DFT results

Q: What does HSE give for Zr8CuAgGa2 (space group P422, tetragonal)?
A: The volume per atom is 20 Å³/atom.

Q: What does r²SCAN give for MgLaZnIn (space group F-43m)?
A: The volume per atom is 25 Å³/atom.

Task: estimate the MS-B86bl result for Ta3Nb4 (space group I4/mmm, tetragonal) (-1.6% biaxial strain in the (001) plane).
Answer: volume per atom 18 Å³/atom

Q: What does LDA give for Ca4S3Se (space group P4/mmm)?
A: The volume per atom is 23 Å³/atom.

Q: What does PET-OMAD-S (machine-learned potential) give for HgCd2S2Se (space group Imm2, orthorhombic)?
A: The volume per atom is 26 Å³/atom.

Measurements on unstrained Zr2Ni2Sn (P4/mbm) find a volume of 17.05 Å³/atom (diffraction).
Q: What does HSE give for Zr2Ni2Sn (space group Cmmm) (-0.75% biaxial strain in the (010) plane)?
A: The volume per atom is 17 Å³/atom.

Experiment gives unstrained KTe (P63/mmc) a volume of 42.70 Å³/atom (diffraction).
Q: What does r²SCAN give for KTe (space group Pbam) (-0.8% biaxial strain in the (001) plane)?
A: The volume per atom is 36 Å³/atom.

Q: What does HSE give for TiPtCu (space group P-6m2, hexagonal)?
A: The volume per atom is 14 Å³/atom.

Q: What does HSE give for LiOsF6 (space group R-3, rhombohedral)?
A: The volume per atom is 14 Å³/atom.

Task: estimate the rVV10 result for BaGaAlSe4 (space group P4/nbm, tetragonal) (+1.5% biaxial strain in the (001) plane).
Answer: volume per atom 30 Å³/atom

Task: estimate the HSE result for Al5P2As2Bi (space group R3m, rhombohedral) (-1.5% biaxial strain in the (0001) plane).
Answer: volume per atom 23 Å³/atom

Q: What does r²SCAN give for BaSr2ZnSi2O8 (space group P-3m1, trigonal) (-1.5% biaxial strain in the (11-20) plane)?
A: The volume per atom is 13 Å³/atom.

Q: What does r²SCAN give for Hf5ScRu4Ga2 (space group I4/mmm)?
A: The volume per atom is 17 Å³/atom.

Task: estimate the optB88-vdW result for LiZn2AlSe4 (space group I-4).
Answer: volume per atom 24 Å³/atom

Q: What does r2SCAN-L give for CaPd2Ge2 (space group I4/mmm, tetragonal)?
A: The volume per atom is 19 Å³/atom.

Q: What does HSE give for HgCd5S3Se3 (space group P3m1)?
A: The volume per atom is 27 Å³/atom.

Task: estimate the WC result for GeSiC2 (space group P-4m2, tetragonal) (at 4 GPa).
Answer: volume per atom 11 Å³/atom

Task: estimate the vdW-DF2 result for V4Se3S5 (space group Cm, monoclinic).
Answer: volume per atom 22 Å³/atom

Q: What does r²SCAN give for InAl4Sb5 (space group Imm2, orthorhombic) (+3% biaxial strain in the (001) plane)?
A: The volume per atom is 31 Å³/atom.

Task: estimate the r²SCAN result for HfTiP (space group P4/nmm, tetragonal).
Answer: volume per atom 16 Å³/atom

Task: estimate the PET-MAD-S 1.6+D3(BJ) (machine-learned potential) result for RbAsTe2 (space group R3m, rhombohedral).
Answer: volume per atom 33 Å³/atom

Q: What does HSE06+D3(BJ) give for Br2ICl (space group C2/m, monoclinic) (remark: doubtful: it relaxed to a cell whose proportions differ from the given one's by over 8%)?
A: The volume per atom is 32 Å³/atom.

Q: What does r2SCAN+SOC give for Pb2SeTe (space group P-6m2, hexagonal)?
A: The volume per atom is 39 Å³/atom.

Task: estimate the PET-OMat-S (machine-learned potential) result for HfFe2Sn (space group Fm-3m, cubic).
Answer: volume per atom 15 Å³/atom

Task: estimate the PET-OMat-S (machine-learned potential) result for Sc4Al3N7 (space group R3m, rhombohedral).
Answer: volume per atom 10 Å³/atom

Measurements on unstrained HgSe (F-43m) find a volume of 27.98 Å³/atom (diffraction).
Q: What does BEEF-vdW give for zinc-blende HgSe (space group F-43m) (+2% biaxial strain in the (110) plane)?
A: The volume per atom is 33 Å³/atom.

Task: estimate the HSE result for Na4BaP2 (space group R-3m, rhombohedral).
Answer: volume per atom 25 Å³/atom

Q: What does HSE12 give for Sn2CdS2Se (space group P3m1, trigonal)?
A: The volume per atom is 25 Å³/atom.

Task: estimate the PET-OMat-S (machine-learned potential) result for Ba2AuIn3 (space group Cm).
Answer: volume per atom 32 Å³/atom

Q: What does rev-vdW-DF2 give for HfTe (space group P-6m2, hexagonal) (at 2 GPa)?
A: The volume per atom is 23 Å³/atom.

In experiments on unstrained TaNi3 (I4/mmm), the volume is 12.26 Å³/atom (diffraction).
Q: What does r2SCAN+SOC give for D022 TaNi3 (-2.4% biaxial strain in the (001) plane)?
A: The volume per atom is 12 Å³/atom.

Q: What does HSE give for ScTaO4 (space group Cmc2_1, orthorhombic)?
A: The volume per atom is 13 Å³/atom.